DFT results

crystal & space group & system & method & remark & result & observed \\
\hline
GdVO4 & I41/amd & - & PBEsol, at 300 K with vibrations, on the crystal relaxed again in that & - & volume 13.6 A^3/atom & volume 13.63 Å³/atom (diffraction) \\
w-aluminium nitride & - & - & vdW-DF3-opt2 & - & cell parameter a 3.118 angstrom; c-axis lattice parameter 5.000 angstrom & a = 3.11, c = 4.965 Å (cph) \\
trigonal Te & P3121 & - & r²SCAN+D4 & - & cell parameter a 4.512 angstrom; c-axis lattice parameter 5.929 angstrom & a = 4.45, c = 5.88 Å (A8) \\
ferruccite (NaBF4) & Cmcm & - & PBE & - & enthalpy of formation -2.95 eV/atom & formation enthalpy -1843.5 kJ/mol (298 K) \\
red bronze KMo3O9 & C2/m & on the r2SCAN+U structure & r²SCANh & - & calculated min. direct gap 1.09 eV & - \\
UO2 & Fm-3m & - & r²SCAN0 & - & isotropic modulus of rigidity 95.8 GPa; effective isotropic Young modulus Y 251 GPa; orientation-averaged Poisson's ratio 0.310; C$_{11}$ 411 GPa; C$_{12}$ 125 GPa; C$_{13}$ 125 GPa & shear modulus 87 GPa (cubic, 293 K, polycrystal average from single-crystal data), Young's modulus 230.5 GPa (single crystal, 298 K, Voigt-Reuss-Hill average of ultrasonic single-crystal constants), Poisson's ratio 0.31 (fluorite, polycrystal, 298 K), C11 395 GPa (single crystal, 300 K), C12 118.7 GPa (experiment of Fritz) \\
α-diantimony trioxide & - & - & vdW-DF2 & - & enthalpy of formation -1.47 eV/atom & formation enthalpy -344.3 kcal/mol for Sb4O6 (senarmontite, 298 K) \\
cubic boron antimonide & - & - & optB86b-vdW & - & cell parameter a 5.257 angstrom & - \\
Au$_{3}$Ho & Pmmn & - & rev-vdW-DF2 & - & volume 19.5 A^3/atom & volume 19.13 Å³/atom (diffraction) \\
rock-salt ytterbium(II) selenide & - & r2SCAN+rVV10 optimized structure & LAK & - & calculated bandgap 0.00 eV & band gap 1.45 eV (upper end of a quoted experimental range) \\
SnP$_{2}$S$_{6}$ & R3 & - & optB86b-vdW & - & cell parameter a 6.029 angstrom; c-axis lattice parameter 19.346 angstrom & a = 5.999, c = 19.424 Å (layered rhombohedral R3, hexagonal setting) \\
L21 SnCuRh$_{2}$ & - & - & r2SCAN & - & volume 14.6 A^3/atom & volume 14.51 Å³/atom (diffraction) \\
beryllium dibromide & Ibam & - & HSE06 & - & cell parameter a 6.449 angstrom; unit-cell parameter b 11.491 angstrom; c-axis lattice parameter 5.562 angstrom & a = 5.569, b = 10.405, c = 5.543 Å (diffraction, on the paper's own axes) \\
chromium heminitride & P$\bar{3}$1m & - & SCAN & - & spin moment of chromium 1.91 μB & - \\
Rb4Ge(P2S6)2 & C2/c & - & r2SCAN & - & volume 28.6 A^3/atom & volume 27.35 Å³/atom (293 K, diffraction) \\
antifluorite dipotassium selenide & Fm$\bar{3}$m & r2SCAN+rVV10 optimized structure & PBE0 & - & calculated min. direct gap 3.87 eV & - \\
EuK$_{2}$SiSe$_{5}$ & P2$_{1}$/c & - & HSE06 & - & spin moment of europium 6.93 μB & - \\
rhenium tetraboride & P6$_{3}$/mmc & - & PBE0 & - & cell parameter a 2.912 angstrom; c-axis lattice parameter 10.772 angstrom & a = 2.93, c = 10.815 Å (hexagonal, puckered boron layers linked by B2 dumbbells, 300 K, synchrotron powder XRD) \\
boron subphosphide & R$\bar{3}$m & - & PBE+D3 & - & longitudinal elastic wave velocity 13.3 km s⁻¹; S-wave velocity V$_{S}$ 8.60 km s⁻¹; Debye temperature θ$_{D}$ 1371 K & Debye temperature 1160 K (boron carbide type, from elastic constants, sound velocities) \\
filled skutterudite Ru$_{4}$CeSb$_{12}$ & - & - & RPBE & - & volume 24.7 A^3/atom & - \\
LaSbS$_{2}$Br$_{2}$ & P2$_{1}$/c & - & HSEsol & - & cell parameter a 8.725 angstrom; unit-cell parameter b 9.162 angstrom; c-axis lattice parameter 17.245 angstrom; interaxial angle β 104.05 ° & - \\
Gd4GaSbS9 & Aea2 & on the r2SCAN structure & mBJ & - & calculated bandgap 1.58 eV & band gap 2.41 eV (orthorhombic) \\
α-magnesium dihydride & P4$_{2}$/mnm & - & MS2 & - & volume 9.9 A^3/atom & volume 10.27 Å³/atom (diffraction) \\
gadolinium ferroborate & R32 & - & vdW-DF-cx & - & spin moment of gadolinium 6.81 μB; spin moment of iron 3.76 μB & - \\
orthorhombic IrV & - & - & optB88-vdW & - & spin moment of vanadium 0.00 μB & - \\
Sr$_{4}$V$_{2}$O$_{21}$Se$_{6}$ & Fdd2 & - & rev-vdW-DF2 & - & cell parameter a 12.181 angstrom; unit-cell parameter b 25.122 angstrom; c-axis lattice parameter 12.795 angstrom & a = 12.158, b = 25.161, c = 12.859 Å (296 K, diffraction, on the paper's own axes) \\
Lu$_{7}$CsSe$_{11}$ & Cmce & r2SCAN+rVV10 optimized structure & HSE06 with spin-orbit coupling & - & calculated bandgap 2.09 eV & - \\
thallium(I) selenate & Pnma & - & MS2 & it relaxed far from the starting structure & K$_{0}$ 28 GPa & - \\
CdNa$_{2}$Ge$_{2}$Se$_{6}$ & Cc & - & r²SCAN+D4 & - & volume 27.5 A^3/atom & volume 27.11 Å³/atom (296 K, diffraction) \\
Pb5S2I6 & C2/m & - & HSE06 & - & enthalpy of formation -0.68 eV/atom & - \\
Ni2NbAl & Fm-3m & - & RPBE & - & cell parameter a 6.036 angstrom & a = 5.97 Å \\
α-cobalt(II) orthosilicate & - & - & HSE06 & - & K$_{0}$ 146 GPa & bulk modulus 148.2 GPa (olivine, single crystal, 298 K, adiabatic, Hill average of single-crystal constants, resonance) \\